First-principles data

At the PBE+U level, trigonal ordered CuAl0.25Ga0.75O2 (P-3m1) shows a computed band gap of 1.39 eV.
According to revTPSS, In2SbBi (P4mm) (remark: doubtful) has a density of states within about 0.2 eV of the Fermi level of 0.327 states/eV per atom.
At the rSCAN level, monoclinic ordered In0.5Ga0.25Sc0.25N (Pm) shows a computed smallest direct gap of 1.352 eV.
At the GFN1-xTB (tight binding) level, monoclinic ordered AlSb0.25P0.25As0.5 (Pm) (-0.75% uniaxial strain along [001]) shows a volume of 22.3 Å³ per atom.
According to PET-OMat-S (machine-learned potential), simple cubic Bi has an energy relative to the Cmce structure of -70.89 meV/atom.
At the GLLB-SC level, tetragonal ordered KTa0.5Nb0.5O3 (P4mm) (+1.5% uniaxial strain along [100]) shows a computed smallest direct gap of 4.257 eV.
At the PBE level, pyrochlore Pb2Ta2O7 (remark: doubtful) shows a hole mass (harmonic mean over directions) of 2.139 m_e.
At the PBE level, hexagonal GdCo3B2 (P6/mmm) shows a net moment of 1.15 μB per atom. When it is measured, the saturation moment per atom is 1.09 μB (magnetization at 4.2 K up to 7 T).
At the HSE06@PBE level, hexagonal ZnSe (+2% biaxial strain in the (0001) plane, other dimensions held) shows a computed smallest direct gap of 2.271 eV. Experimentally, unstrained ZnSe (wurtzite, P63mc) has a band gap of 2.8 eV.
At the vdW-DF-C09 level, monoclinic La2ScInO6 (P2_1/c) (+1.2% biaxial strain in the (001) plane) shows a mean electron mass of 0.61 electron masses.
According to MACE-MPA-0 (machine-learned potential), orthorhombic TiTeO4 (Cmmm) has a shear modulus (Hill average) of 60.48 GPa, a Young's modulus (Hill average) of 161.8 GPa, a Poisson's ratio (Hill average) of 0.338, a longitudinal speed of sound in a polycrystal of 6.844 km/s, a transverse speed of sound in a polycrystal of 3.386 km/s and an elastic Debye temperature of 486.8 K.
At the r2SCAN level, trigonal YLaAl2O6 (P-3m1) shows a density of 4.979 g/cm³, a mean distance to the nearest neighbour of 1.944 Å, a lattice constant a of 3.578 Å, a lattice constant c of 11.37 Å and a mean distance from the La site to its 6 nearest neighbours of 2.367 Å.
According to HSE06@PBE, Cs2Sn2Cl3Br3 (P4mm) has a computed band gap of 1.11 eV. In experiments on CsSnCl1.5Br1.5 (alloy, Pm-3m), the band gap is 2.26 eV (diffuse reflectance).
According to PBE+D3(BJ), tetragonal Ti2CS2 (I4/mmm) (+1% biaxial strain in the (001) plane) (remark: doubtful) has a lattice constant c of 10.00 Å.
At the PBEsol level, orthorhombic LaGaO3 (Imma) (-2.4% biaxial strain in the (010) plane, other dimensions held) shows an energy relative to the unstrained cell of 20.59 meV/atom and a mean in-plane stress, positive in tension of -11.82 GPa.
At the PBE level, tetragonal LuYAl2O6 (P4/mmm) shows a volume of 10.2 Å³ per atom.
At the r²SCAN+rVV10 level, hexagonal SnMoSe4 (P-6m2) shows a volume of 23.1 Å³ per atom.
According to HSE06, TiGeO4 (Cmmm) has a computed smallest direct gap of 2.812 eV.
At the SevenNet-0 (machine-learned potential) level, KBiHf2O6 (Pmm2) (-1.5% uniaxial strain along [010]) shows an energy relative to the unstrained cell of 1.794 meV/atom and a uniaxial stress, positive in tension of -2.661 GPa.
At the LDA level, HfTi3O8 (C222) shows a computed smallest direct gap of 2.242 eV.
According to PBE, rhombohedral Ru4GeC3 (R3m) has a volume of 12.9 Å³ per atom.
According to SevenNet-0+D3(BJ) (machine-learned potential), Zn5Se2Te3 (R3m) (-1% biaxial strain in the (10-10) plane) has an energy relative to the unstrained cell of 1.172 meV/atom and a mean in-plane stress, positive in tension of -0.733 GPa.
According to PET-OMat-S (machine-learned potential), rhombohedral InBSb2 (R3m) has an elastic constant C44 of 17.99 GPa, a Poisson's ratio (Hill average) of 0.353, a Vickers hardness (empirical estimate) of 2.305 GPa, a longitudinal speed of sound in a polycrystal of 3.373 km/s, a transverse speed of sound in a polycrystal of 1.607 km/s and an elastic Debye temperature of 181.8 K.
According to LDA, cubic La2RuAlO6 (Fm-3m) has a computed band gap of 0.00 eV.
At the PET-MAD-S 1.6 (machine-learned potential) level, rhombohedral Sr2NF (R-3m) shows an energy of formation of -2.11 eV per atom.
According to PBEsol, InGa3Al2Sb6 (Cm) (-1.6% uniaxial strain along [010]) has a lattice constant a of 22.88 Å, a lattice constant b of 4.317 Å, a lattice constant c of 7.632 Å, a density of 5.192 g/cm³, a mean distance to the nearest neighbour of 2.657 Å and a shortest distance from Sb to its first shell of neighbours of 2.621 Å.
According to PBE, CdZrH6 (R-3m) has a computed band gap of 0.00 eV.
According to PBE, orthorhombic TiMoN (Cmmm) has a density of states within about 0.2 eV of the Fermi level of 0.780 states/eV per atom.
According to r2SCAN, orthorhombic TaWN2 (Pmm2) (-1.5% biaxial strain in the (001) plane) has a volume of 10.3 Å³ per atom.
According to PBE, hexagonal ordered W0.5Mo0.5Ru3 (P-6m2) (on the lattice of WMoCo6) has a density of states within about 0.2 eV of the Fermi level of 0.775 states/eV per atom.
At the PBEsol level, TaSiC2 (P3m1) (remark: doubtful: it includes the strain energy of another functional's geometry) shows an energy of formation of 0.02 eV per atom.
According to PBE, LaTaO4 (P-4m2) (on the lattice of YTaO4) has a mean distance to the nearest neighbour of 2.151 Å and a mean distance from the La site to its 4 nearest neighbours of 2.284 Å.